Calculations on Mn$_{2}$La$_{2}$O$_{3}$S$_{2}$ (I4/mmm, no. 139) with r2SCAN meta-GGA yield a maximum atomic magnetic moment μ$_{max}$ of 3.90 Bohr magnetons, a μ_0M_s of 0.00 T and an energy advantage of parallel spin alignment over the best alternative arrangement of -178 meV per magnetic atom. With r2SCAN meta-GGA, we obtain for Mn$_{10}$Ge$_{3}$Si$_{3}$ (P$\bar{6}$2m, no. 189) a maximum atomic magnetic moment μ$_{max}$ of 3.36 Bohr magnetons, a μ_0M_s of 1.60 T, a Fermi-level spin polarization magnitude of 14 % and an energy advantage of parallel spin alignment over the best alternative arrangement of 47 meV per magnetic atom. Calculations on hexagonal iron germanide with r2SCAN meta-GGA (remark: the magnetic order is undecided) yield a maximum atomic magnetic moment μ$_{max}$ of 2.34 Bohr magnetons, a μ_0M_s of 0.00 T, a Fermi-level spin polarization magnitude of 0.00 % and an energy advantage of parallel spin alignment over the best alternative arrangement of -1 meV per magnetic atom. Experiment gives it an ordered moment of 1.7 μB (for Fe, roughly). Experiment gives FeGe (B20, P213) a saturation moment per atom of 0.5 μB (bulk, field-saturated helimagnet). With r²SCAN+U, we obtain for betaII-lithium iron silicate a maximum atomic magnetic moment μ$_{max}$ of 3.34 Bohr magnetons, a μ_0M_s of 0.00 T and an energy advantage of parallel spin alignment over the best alternative arrangement of -4 meV per magnetic atom. With r2SCAN meta-GGA, we obtain for Pr2Co3RuGe4 (P-4m2) (remark: 4f moments left out) a maximum atomic magnetic moment μ$_{max}$ of 1.13 Bohr magnetons, a μ_0M_s of 0.00 T and a Fermi-level spin polarization magnitude of 0.00 %. Calculations on pyrochlore Ru$_{2}$Ca$_{2}$O$_{7}$ with HSE06 hybrid DFT yield a maximum atomic magnetic moment μ$_{max}$ of 1.54 Bohr magnetons, a μ_0M_s of 0.00 T and an energy advantage of parallel spin alignment over the best alternative arrangement of -63 meV per magnetic atom. With r²SCAN+U, we obtain for Sr3Cr2O6 (I4/mmm) (remark: the magnetic order is undecided) a maximum atomic magnetic moment μ$_{max}$ of 2.30 Bohr magnetons, a μ_0M_s of 0.00 T and an energy advantage of parallel spin alignment over the best alternative arrangement of -1 meV per magnetic atom. Calculations on pyrochlore Mn$_{2}$Y$_{2}$O$_{7}$ with HSE06 hybrid DFT yield a maximum atomic magnetic moment μ$_{max}$ of 2.69 Bohr magnetons, a μ_0M_s of 0.58 T and an energy advantage of parallel spin alignment over the best alternative arrangement of 5 meV per magnetic atom. In the lab, it shows a saturation moment per atom of 0.4818 μB (powder, 5 K, magnetization versus field). With r²SCAN+U, we obtain for O'3-sodium nickel oxide (C2/m, no. 12) a maximum atomic magnetic moment μ$_{max}$ of 0.99 Bohr magnetons, a μ_0M_s of 0.00 T and an energy advantage of parallel spin alignment over the best alternative arrangement of -4.3 meV per magnetic atom. Measurements on it find an ordered moment of 1 μB (monoclinic Jahn-Teller distorted layered structure, powder, for Ni, neutron diffraction). With r²SCAN+U+rVV10, we obtain for Co$_{3}$(AsO$_{4}$)$_{2}$·8H$_{2}$O (C2/m, no. 12) (remark: the magnetic order is undecided) a maximum atomic magnetic moment μ$_{max}$ of 2.63 Bohr magnetons, a μ_0M_s of 0.11 T and an energy advantage of parallel spin alignment over the best alternative arrangement of -2 meV per magnetic atom. With HSE06 hybrid DFT, we obtain for copper(II) orthovanadate (Cu$_{3}$V$_{2}$O$_{8}$) (P$\bar{1}$, no. 2) (remark: the magnetic order is undecided) a maximum atomic magnetic moment μ$_{max}$ of 0.75 Bohr magnetons and a μ_0M_s of 0.00 T. Calculations on Nb$_{2}$Cu$_{3}$O$_{8}$ (P$\bar{1}$, no. 2) with r2SCAN meta-GGA yield a maximum atomic magnetic moment μ$_{max}$ of 0.66 Bohr magnetons, a μ_0M_s of 0.00 T and an energy advantage of parallel spin alignment over the best alternative arrangement of -11 meV per magnetic atom. As measured, it has an ordered moment of 0.89 μB (triclinic, polar helicoidal magnetic phase, powder, for Cu, 1.6 K).